DFT results

α-TiNI (Pmmn, no. 59)
functional: PBE+rVV10L
remark: doubtful: it includes the strain energy of another functional's geometry
E<sub>form</sub>: -1.33 eV/atom

B20 AlPt (001), 7.4 Å film
functional: DFT (PBE)
specific surface energy: 1.38 J/m²

MoWSe<sub>2</sub>S<sub>2</sub> (P-6m2, no. 187), vanadium replacing tungsten, 1 in 4
functional: r2SCAN+rVV10
calculated largest energy gap near the Fermi level: 0.720 eV
calculated HOMO-LUMO gap: 0.000 eV
measured: MoWSe2S2 (alloy, P63/mmc): optical gap 1.74 eV (nanostructure, UV-Vis absorbance)

Al<sub>2</sub>Cu intermetallic (P-3m1, no. 164), (11-20) face, 7.1 Å film
functional: DFT (r2SCAN)
remark: doubtful
density of electronic states g(E) within roughly 0.2 eV on either side of the Fermi level: 0.465 states/eV per atom

yttrium holmium nitride Y<sub>3</sub>HoN<sub>4</sub> (Pm-3m, no. 221)
functional: DFT (PBEsol)
average volume per atom: 14.2 Å^3/atom

CuLaOSe (P4/nmm, no. 129), arsenic replacing selenium (AsSe), 1 in 8
functional: DFT (PBE)
substitution energy E<sub>sub</sub>: 1.10 eV

indium nitride InN, carbon replacing nitrogen (CN), 25% C
functional: PW91
calculated HOMO-LUMO gap: 0.000 eV

zinc-blende SiGe
functional: hybrid DFT (HSE06)
calculated E<sub>g</sub>^dir: 2.274 eV

AgPbSn (Fmmm), (110) surface, 7.4 Å film
functional: DFT (PBEsol)
work function: 4.00 eV

AlB2N3 (Cm), neutral N vacancy (next to 2 B), 30-atom cell, from the pure elements
functional: DFT (PBE)
formation energy: 5.14 eV

Nb<sub>4</sub>CaSrBa<sub>2</sub>O<sub>12</sub> (I4/mmm, no. 139)
functional: DFT (r2SCAN)
ρ: 6.000 g/cm^3
average nearest-neighbor distance: 2.185 Å
a-axis length: 5.737 Å
unit-cell edge length c: 16.24 Å
average distance d<sub>avg</sub> from Sr to the 12 nearest atoms: 2.840 Å
average distance d<sub>avg</sub> from Ca to the 12 nearest atoms: 2.831 Å

BiSbSe2Te, neutral Se-on-Te antisite (next to 2 Bi and 4 Sb) in a sheet, 20-atom cell
functional: DFT-LDA
electron affinity (EA): 5.19 eV